First-principles data

## orthorhombic Ni₃Co₂ (space group Immm)
PET-OMat-S (machine-learned potential) results
min. optical phonon freq. at Γ (imag. as negative): 123.0 cm^-1

## trigonal NbTaCN (space group P3m1), (11-20) slab, d_slab = 4.5 Å
GGA-PBEsol results
DOS within ~0.2 eV of EF: 0.667 states/eV per atom

## orthorhombic Sc₃SN₂ (space group Immm)
MACE-MPA-0 (machine-learned potential) results
GH: 104.7 GPa
modulus of elasticity (Hill average): 253.0 GPa
highest phonon frequency at q = 0 for the cell used in the calculation: 477.7 cm^-1
ScS–ScN mixing energy (Fm-3m endmembers as reference): 91.65 meV per atom
Hill-averaged Poisson ratio: 0.208
vL (polycrystal): 8.365 km s⁻¹

## trigonal InAgAu₃ (space group P3m1), neutral missing Ag atom, simulation box of 30 atoms
DFT-LDA results
average outward movement of the atoms coordinating the defect site: -0.053 Å
largest displacement of a host atom: 0.232 Å

## cubic CeB₆ (space group Pm-3m)
GGA-PBEsol results
volume per atom: 9.8 Å3/atom
experiment: volume 10.12 Å³/atom (165 K, diffraction)

## tetragonal SnGeO₄ (space group P-42₁m), (0 0 1) slab, d_slab = 12.2 Å
MACE-MPA-0 (machine-learned potential) results
surface energy γ: 2.09 J/m2

## LiNbO3-type TaLiO₃, (11-20) slab, d_slab = 7.7 Å
GGA-PBE results
conduction band minimum below the vacuum level: 3.81 eV

## monoclinic InCsTe₃ (space group P2₁/c), (0 1 0) slab, d_slab = 19.9 Å
GGA-PBEsol results
calculated E_gap: 1.04 eV

## ZrPtSi2 (space group Pmc21)
revPBE results
remark: doubtful: it includes the strain energy of another functional's geometry
formation enthalpy: -0.55 eV per atom

## C15 Ir₂Y (space group Fd-3m), neutral Ir-on-Y antisite, simulation box of 24 atoms
r2SCAN meta-GGA results
average outward movement of the atoms coordinating the defect site: -0.061 Å
largest displacement of a host atom: 0.241 Å

## α-GeS, atomically thin sheet, N = 2 layers
rev-vdW-DF2 results
avg. NN distance rNN: 2.437 Å
separation of the outermost nuclei along the surface normal: 7.880 Å
average spacing between adjacent layers: 5.252 Å

## orthorhombic Sn₂CdPb₃Te₄Se₂ (space group Cmmm)
GGA-PBEsol results
calculated E_gap: 0.00 eV